First-principles data

crystal & space group & case & method & result & lab value \\
\hline
Ta2WMoSe8 & Pmm2 & +2.4% biaxial strain in the (010) plane & DFT (LDA) & strain-induced change in total energy 13.97 meV atom⁻¹; average in-plane stress (σ$_{xx}$ + σ$_{yy}$)/2 (tensile > 0) 4.517 GPa & - \\
CaZn$_{2}$Sb$_{2}$ & P$\bar{3}$m1 & - & DFT (LDA) & a-axis length 4.369 Å; c-axis lattice parameter 7.243 Å; crystal density 5.746 g/cm^3; average distance from each atom to its closest neighbor 2.744 Å; minimum first-shell coordination distance d$_{min}$ of Zn 2.647 Å; d$_{max}$ from Zn to its first coordination shell 2.736 Å & a = 4.434, c = 7.449 Å (trigonal CaAl2Si2 type, 173 K, single crystal x-ray diffraction) \\